WC predicts that YPd2Sn [Fm-3m, No. 225] has an average volume per atom of 18.9 Å³/atom. In the lab, it shows a volume of 18.81 Å³/atom (diffraction).
OFR2 predicts that L12 NbRu3 [Pm-3m] has a near-Fermi-level density of states (DOS, window half-width ≈ 0.4 eV) of 1.111 states/eV per atom.
r2SCAN predicts that a (11-20)-oriented slab of Mn2ZnC (about 8 Å thick (on the ordered crystal's own axes), with Cr for the outermost Mn) (remark: doubtful) has a work function of 4.29 eV.
MGGAC predicts that a substitutional Hg impurity at the Ga site (Hg_{Ga}) in RuPdGaAl [Pmmm, No. 47] (1 in 8) has a near-Fermi-level density of states (DOS, window half-width ≈ 0.4 eV) of 0.259 states/eV per atom.